Crystal	Symmetry	System	Theory	Remark	Result	experimental value
AlInO3	R3c	-	RPBE	-	hole effective mass m_h* harmonically averaged over directions 2.648 m0	-
dhcp Al	P63/mmc	-	GGA-PBEsol	-	lattice constant a 2.824 angstrom; c-axis lattice parameter 9.403 angstrom; density 2.760 g/cm^3; average nearest-neighbour interatomic distance 2.824 angstrom; shortest interatomic distance d_min 2.824 angstrom	Al (phase not stated): density = 2.7 g/cm³ (293 K, cubic)
rocksalt RbF	Fm-3m	-	GLLB-SC	-	calculated band-gap energy 11.26 eV	band gap = 10.0 eV (cubic NaCl)
PbCdTe2	R-3m	neutral Te-on-Cd antisite, 28-atom cell, from the pure elements	DFT-LDA	-	formation energy E_f 1.26 eV	-
Rb4AlGa3O8	P-4m2	-	GGA-PBEsol	-	effective mass of electrons 0.34 m0	-
CdP4	P21/c	(010) facet, 5.1 Å thick film	HSE	doubtful: the cells may differ in a second way, such as a distortion that only some of them made, so their differences needn't come from the stated change	EA 4.72 eV	-
MgCu3	R-3m	-	GGA-PBEsol	-	heat of formation 0.13 eV per atom	-
IrCuAl2	P4/mmm	(110) surface, 10.5 Å film	PET-MAD-S 1.6 (machine-learned potential)	-	surface energy 1.66 J/m²	-
AlBN2	P3m1	(11-20) facet, 8.6 Å thick film	PBE0@PBE	-	VBM depth below vacuum 6.39 eV	-
BaSe2	C2/c	-	r²SCAN	-	shortest interatomic distance d_min 2.420 angstrom	-
beta-ZrNCl	-	2D slab, 1 monolayer	HSE	-	calculated E_g^dir 3.215 eV	bulk ZrNCl (R-3m): smallest direct gap = 3.4 eV (at an unstated temperature, by optical absorption)
CdPdO2	Pmna	-	GGA-PBEsol	-	Debye temperature from elastic constants 220.7 K	-
SiAl7	P4/mmm	neutral antisite Al on the Si sublattice (Al_{Si}), 32-atom host supercell	GGA-PBEsol	-	density of states within about 0.4 eV of the Fermi energy 0.369 states/eV per atom	-
AgAl3	C2/m	(001) facet, 14.4 Å thick film	GGA-PBEsol	-	WF 4.17 eV	-
InGaO3	R32	-	GGA-PBEsol	-	lattice constant a 5.273 angstrom; c-axis lattice parameter 13.89 angstrom	-
Hf2Pd	I4/mmm	(110) facet, 9.2 Å thick film	GGA-PBE	doubtful: it includes the strain energy of another functional's geometry	surface energy 1.87 J/m²	-
InGaAlN3	P3m1	-	GGA-PBEsol	-	calculated largest eigenvalue gap in the neighborhood of the Fermi level 0.805 eV; calculated highest occupied to lowest unoccupied eigenvalue gap 0.805 eV	-
GdC2	I4/mmm	(110) facet, 10.4 Å thick film	PET-OMat-S (machine-learned potential)	not the ground state	surface energy 0.54 J/m²	-
PbSn4Se5	I4/mmm	Cl substitutional on Se (Cl_{Se}) (next to 4 Pb and 2 Sn), 20% Cl doping	AM05	-	calculated highest occupied to lowest unoccupied eigenvalue gap 0.000 eV	-
Sb2SSeTe	R3m	2D slab, 1 monolayer	PBE+D3(BJ)	doubtful	VBM depth below vacuum 5.85 eV	-
AlInS3	R3c	-	revPBE	doubtful: it includes the strain energy of another functional's geometry	mixing enthalpy with respect to R-3c Al2S3 and R-3c In2S3 33.20 meV per atom	-
RuAg2	Fm-3m	-	GGA-PBE	-	volume 20.1 Å³ per atom	-
GeSnO4	P21/c	-	GGA-PBE	-	heat of formation -1.57 eV per atom	-
löllingite-type RuAs2	-	Ir substitutional on Ru (Ir_{Ru}), 1/8 substitution	PW91	doubtful	net spin magnetisation per cell 0.001 Bohr magnetons; maximum local spin moment 0.000 Bohr magnetons	-
NbCo2Al	P4/mmm	neutral antisite Al on the Nb sublattice (Al_{Nb}), 32-atom host supercell	GGA-PBE	-	average displacement of first-nearest-neighbor atoms away from the defect site -0.030 angstrom; largest atomic shift in the host crystal 0.041 angstrom	-
W2S3Se	P3m1	neutral Se monovacancy (V_{Se}), 24-atom host supercell	PBE+D3(BJ)	-	average displacement of first-nearest-neighbor atoms away from the defect site -0.064 angstrom; largest atomic shift in the host crystal 0.081 angstrom	-
VCrBr5Cl	-	2D slab	MACE-MPA-0 (machine-learned potential)	-	heat of formation -1.08 eV per atom	-
In3Al3Sb3PAs2	Cm	-	GGA-PBE	-	mixing enthalpy with respect to Cm In3Al3P4As2 and Cm In3Al3Sb4As2 21.49 meV per atom	-
HfTaRu2O8	C2/m	-	SevenNet-0 (machine-learned potential)	-	bulk elastic modulus 224 GPa	-
WTiIr2O8	Immm	neutral H at an interstitial site (H_{i}), 24-atom cell, chemical potentials of the pure elements	GGA-PBE	doubtful: it includes the strain energy of another functional's geometry	formation energy E_f 0.23 eV	-
Zr2TiGeO8	Cm	-	GGA-PBEsol	-	lattice constant a 11.65 angstrom; length of lattice vector b 3.859 angstrom; c-axis lattice parameter 7.401 angstrom; lattice angle β of the conventional cell 110.9 °	-
double perovskite Cs2AgInBr6	-	neutral In monovacancy (V_{In}), 40-atom host supercell	DFT-LDA	-	calculated highest occupied to lowest unoccupied eigenvalue gap 0.000 eV	-